Calculated properties

Compound; Symmetry; System; Theory; Remark; Result; experimental value
BaZrAs2; P6_3/mmc; (10-10)-plane biaxial strain: -0.5%; HSE; -; near-Fermi-level density of states (DOS, window half-width ≈ 0.2 eV) 0.099 states/eV per atom; -
W2Ru7Pt; P3m1; -; BLYP; -; near-Fermi-level density of states (DOS, window half-width ≈ 0.2 eV) 0.879 states/eV per atom; -
SnHfMoS6; P3m1; at 4 GPa; HSE; -; near-Fermi-level density of states (DOS, window half-width ≈ 0.2 eV) 0.139 states/eV per atom; -
CeZnCd; P-62m; -; r²SCAN; -; "near-Fermi-level density of states (DOS, window half-width ≈ 0.2 eV) 1.450 states/eV per atom; spin polarisation near the Fermi level 53.25 %; maximum local spin moment 0.885 μB"; -
Hf5Hg4Al; P4/mmm; in the unit cell of Hf5Zn4Al; r2SCAN+SOC; -; near-Fermi-level density of states (DOS, window half-width ≈ 0.2 eV) 0.469 states/eV per atom; -
Zr2VN3; Immm; +0.5% uniaxial strain along [100]; GGA-PBEsol; -; "near-Fermi-level density of states (DOS, window half-width ≈ 0.2 eV) 0.506 states/eV per atom; spin polarisation near the Fermi level 25.09 %; maximum local spin moment 1.118 μB; strain energy per atom 0.305 meV per atom; uniaxial stress (tension positive) 1.740 GPa"; -
WTiS2Se2; P-6m2; +2.4% biaxial strain in the (0001) plane, other dimensions held; r2SCAN+rVV10; doubtful: the average over energy may be far from the value at the Fermi level itself, and can even change the other way; near-Fermi-level density of states (DOS, window half-width ≈ 0.2 eV) 0.504 states/eV per atom; -
Heusler Co2MnGa; Fm-3m; +3.6% biaxial strain in the (001) plane; WC; -; "near-Fermi-level density of states (DOS, window half-width ≈ 0.2 eV) 0.666 states/eV per atom; average v_F 1.753 10⁵ m/s; spin polarisation near the Fermi level 67.56 %; maximum local spin moment 2.625 μB"; unstrained Co2MnGa (L21, Fm-3m): ordered moment = 3 μB (for Mn)
SnGe4C; P3m1; -; GGA-PBEsol; -; near-Fermi-level density of states (DOS, window half-width ≈ 0.2 eV) 0.191 states/eV per atom; -
SnPtS3Te; P3m1; +1.6% uniaxial strain along [11-20], other dimensions held; LDA; -; near-Fermi-level density of states (DOS, window half-width ≈ 0.2 eV) 0.238 states/eV per atom; -
Ba2Au3Se2Te2; I4/mmm; -; GGA-PBEsol; -; near-Fermi-level density of states (DOS, window half-width ≈ 0.2 eV) 0.219 states/eV per atom; -
Cs2RbRhO6; Fm-3m; -; LDA; -; near-Fermi-level density of states (DOS, window half-width ≈ 0.2 eV) 1.245 states/eV per atom; -
Ni3AgCuGa3; Pmm2; (100)-plane biaxial strain: -1.5%; r²SCAN; -; "near-Fermi-level density of states (DOS, window half-width ≈ 0.2 eV) 0.453 states/eV per atom; strain energy per atom 3.545 meV per atom; average of the two in-plane principal stresses (tension taken as positive) -3.010 GPa"; -
LaCo2SiN; Cmcm; on the lattice of LaMn2SiN; GGA-PBEsol; -; "near-Fermi-level density of states (DOS, window half-width ≈ 0.2 eV) 0.838 states/eV per atom; spin polarisation near the Fermi level 29.83 %"; -
TaCo; Pm-3m; -; r2SCAN+SOC; not the ground state; "near-Fermi-level density of states (DOS, window half-width ≈ 0.2 eV) 0.301 states/eV per atom; maximum local spin moment 1.669 μB; largest magnitude of the atomic orbital moment μ_L 0.096 μB"; -
Sr2CoWO6; Fm-3m; -; vdW-DF-cx; -; "near-Fermi-level density of states (DOS, window half-width ≈ 0.2 eV) 0.441 states/eV per atom; spin polarisation near the Fermi level -98.06 %; maximum local spin moment 2.594 μB"; Sr2CoWO6 (P21/c): ordered moment = 2.35 μB (powder, for Co, 4 K, neutron diffraction)
ordered Sr0.25Ca0.75Au; P3m1; -; LDA; -; near-Fermi-level density of states (DOS, window half-width ≈ 0.2 eV) 0.489 states/eV per atom; -
HfMoS2Te2; P3m1; -; SCAN; doubtful: the average over energy may be far from the value at the Fermi level itself, and can even change the other way; near-Fermi-level density of states (DOS, window half-width ≈ 0.2 eV) 0.413 states/eV per atom; -
HfSnS2Te2; P-3m1; (0001)-plane biaxial strain: +1%; r2SCAN+D3(BJ); -; "near-Fermi-level density of states (DOS, window half-width ≈ 0.2 eV) 0.159 states/eV per atom; average of the two in-plane principal stresses (tension taken as positive) 1.160 GPa"; -
A15 Nb3Pt; -; -; LDA; -; near-Fermi-level density of states (DOS, window half-width ≈ 0.2 eV) 1.319 states/eV per atom; -
In2Ga2N3As; R3m; -; MS0; -; near-Fermi-level density of states (DOS, window half-width ≈ 0.2 eV) 0.069 states/eV per atom; -
TaVSi; P4/nmm; -; LAK; -; near-Fermi-level density of states (DOS, window half-width ≈ 0.2 eV) 0.531 states/eV per atom; -
Rh; Cmcm; -; r²SCAN; -; "near-Fermi-level density of states (DOS, window half-width ≈ 0.2 eV) 1.629 states/eV per atom; structural energy difference ΔE relative to the fcc phase 105.2 meV per atom"; -
A15 Mo3Si; -; (001)-plane biaxial strain: +1.5%; GGA-PBEsol; doubtful; near-Fermi-level density of states (DOS, window half-width ≈ 0.2 eV) 0.509 states/eV per atom; -
BaCeMn2O6; P4/mmm; -; HSE; -; "near-Fermi-level density of states (DOS, window half-width ≈ 0.2 eV) 0.347 states/eV per atom; spin polarisation near the Fermi level 100 %; maximum local spin moment 3.218 μB"; -
CdLaAu2Zn2; P-3m1; +1.5% [11-20] uniaxial strain; BLYP; -; near-Fermi-level density of states (DOS, window half-width ≈ 0.2 eV) 0.543 states/eV per atom; -
MnCo3Pt2Ni2; P-4m2; -; HSE; -; "near-Fermi-level density of states (DOS, window half-width ≈ 0.2 eV) 0.355 states/eV per atom; spin polarisation near the Fermi level -36.45 %; maximum local spin moment 3.976 μB"; -
ZnSbP; R3m; -; GGA-PBEsol; -; "near-Fermi-level density of states (DOS, window half-width ≈ 0.2 eV) 0.288 states/eV per atom; average v_F 9.649 10⁵ m/s; shear modulus (VRH average) 27.78 GPa; modulus of elasticity (Hill average) 74.11 GPa; elastic stiffness constant C11 103.9 GPa; elastic stiffness constant C12 55.70 GPa"; -
D022 NbAl3; I4/mmm; -; GGA-PBEsol; -; "near-Fermi-level density of states (DOS, window half-width ≈ 0.2 eV) 0.163 states/eV per atom; average v_F 2.929 10⁵ m/s"; -
TaN; P6_3/mmc; P = 1.5 GPa; MS0; -; "near-Fermi-level density of states (DOS, window half-width ≈ 0.2 eV) 0.240 states/eV per atom; average v_F 5.045 10⁵ m/s"; -
RbAg3F6; Cmmm; -; LDA; -; near-Fermi-level density of states (DOS, window half-width ≈ 0.2 eV) 0.416 states/eV per atom; -
UPdAs2; P4/nmm; -; HISS; -; "near-Fermi-level density of states (DOS, window half-width ≈ 0.2 eV) 0.331 states/eV per atom; spin polarisation near the Fermi level 41.97 %; maximum local spin moment 1.881 μB"; ordered moment = 1.69 μB (for U, 8.7 K, neutron diffraction)